DFT results

B2CTe (I-42d, #122) by r²SCAN → volume 11.5 Å³/atom
ZnCdSSe (Pmc21) by PET-MAD-S 1.6 (machine-learned potential) → volume 23.9 Å³/atom
Ti2Pt2NiCuAl2 (P-4m2, #115) by PET-OMat-S (machine-learned potential) → volume 14.4 Å³/atom
HfZrO4 (P-421m) by BLYP → volume 13.3 Å³/atom
ordered Ga0.6Al0.4Bi (C2, #5) by r²SCAN → volume 32.2 Å³/atom
AgHgSc2Au4Si4 (Imm2, #44) by HSE03 → volume 18.1 Å³/atom
yttrium nickel boride (Y2Ni6B) (Fm-3m, #225) by HSE → volume 13.0 Å³/atom
Mg4Zn3Ga intermetallic (P4/mmm, #123) by GGA-PBEsol → volume 17.6 Å³/atom
AlMo5 intermetallic (Cmmm, #65) by HSE → volume 15.3 Å³/atom
KAgZn3SO3 (Cm, #8) by GGA-PBEsol → volume 15.8 Å³/atom
Mo2WRh5 intermetallic (Amm2, #38) by HSE → volume 14.0 Å³/atom
ZrNb2Pd3Zn6 (Imm2) by HISS → volume 15.4 Å³/atom
tantalum oxide (Ta2O5) (C2/m, #12) by PET-OMAD-S+D3(BJ) (machine-learned potential) → volume 13.7 Å³/atom [experiment: Ta2O5 (Pmmm): volume = 12.73 Å³/atom (diffraction)]
indium cadmium fluoride (In2CdF4) (I4/mmm, #139), (001)-plane biaxial strain: +3.6% by rVV10 → volume 18.2 Å³/atom
RuAgCu2 intermetallic (Pmm2, #25) by PET-OMAD-S (machine-learned potential) → volume 13.3 Å³/atom
iridium nickel indium carbide (IrNi2InC) (P4/mmm, #123) by MACE-MPA-0 (machine-learned potential) → volume 12.5 Å³/atom
chromium carbide (CrC2) (P6/mmm, #191) by OFR2 (remark: not the ground state) → volume 8.0 Å³/atom
Sc2IrNi3 intermetallic (R-3m, #166) by SevenNet-0 (machine-learned potential) → volume 14.5 Å³/atom
Ti2Sn intermetallic (I4/mmm, #139) by GGA-PBEsol → volume 17.8 Å³/atom [experiment: Ti2Sn (P63/mmc): volume = 17.81 Å³/atom (diffraction)]
Ti3Co2Cu3 intermetallic (P-62m, #189) by r2SCAN+rVV10 → volume 13.1 Å³/atom
1T-GeS2 (P-3m1) by DFT-LDA → volume 18.6 Å³/atom [experiment: GeS2 (I-42d): volume = 22.88 Å³/atom (diffraction)]
tetragonal PbTiO3 (P4mm, #99) by r²SCAN → volume 13.0 Å³/atom [experiment: volume = 12.67 Å³/atom (158 K, diffraction)]
BaMg intermetallic (Pmma, #51) by HSEsol → volume 40.8 Å³/atom
Ag3Cd intermetallic (Pm-3m, #221) by OFR2 → volume 17.5 Å³/atom
platinum boride (PtB) (P4/nmm, #129) by GGA-PBEsol → volume 11.4 Å³/atom [experiment: PtB (P63/mmc): volume = 9.91 Å³/atom (diffraction)]
CsCl-type CaPd (Pm-3m, #221) by r²SCAN → volume 21.7 Å³/atom
ordered Mg0.5Zn0.5Te (R3m, #160) by r²SCAN → volume 31.1 Å³/atom
ordered PbS0.8Te0.2 (R-3m, #166), (11-20)-plane biaxial strain: -2% by PET-OMat-S (machine-learned potential) → volume 27.9 Å³/atom
Na2Li2Cd2Se3S (C2, #5) by GGA-PBEsol → volume 22.7 Å³/atom
TiV2Mn (Immm) by GGA-PBEsol → volume 12.8 Å³/atom
silver gold sulfide (Ag3AuS2) (R-3m, #166) by r²SCAN → volume 25.5 Å³/atom [experiment: Ag3AuS2 (P4132): volume = 19.13 Å³/atom (diffraction)]
Mg2Hg3S4Se (R3m, #160) by DFT-LDA → volume 24.5 Å³/atom